Computed values

ordered AlSb0.25As0.75 (P-43m) by revTPSS → cell volume per atom 24.5 Å³ per atom
TaAlPb2O6 (Fm-3m) by SevenNet-0+D3(BJ) (machine-learned potential) → cell volume per atom 12.2 Å³ per atom
Mg6SeSTe4 (C2/m) by hybrid DFT (HSE06) → cell volume per atom 23.6 Å³ per atom
C54 TiSi2 (Fddd), +1.2% uniaxial strain along [100] by DFT (r2SCAN) → cell volume per atom 14.1 Å³ per atom [measured: unstrained TiSi2 (Fddd): volume 14.14 Å³/atom (diffraction)]
Al2O3 (Cmc21), +1% biaxial strain in the (001) plane by DFT (r2SCAN) → cell volume per atom 13.3 Å³ per atom [measured: unstrained Al2O3 (R-3c): volume 8.48 Å³/atom (diffraction)]
ordered Mg0.25Cd0.5Hg0.25S (Amm2) by r2SCAN+D3(BJ) → cell volume per atom 24.5 Å³ per atom
SnSi5P6 (Cm) by rVV10 → cell volume per atom 22.0 Å³ per atom
NiZrHfS4 (Cm) by DFT (PBEsol) → cell volume per atom 18.4 Å³ per atom
ordered CdS0.75Te0.25 (Cm) by PBEsol+D3(BJ) → cell volume per atom 26.1 Å³ per atom
AgCo2Al3 (P4/mmm) by DFT (PBEsol) → cell volume per atom 12.8 Å³ per atom
Rb2AsOF5 (I4mm), -1% biaxial strain in the (110) plane by DFT (PBEsol) → cell volume per atom 17.4 Å³ per atom
PtRuAl2 (Fm-3m) by GAM → cell volume per atom 13.8 Å³ per atom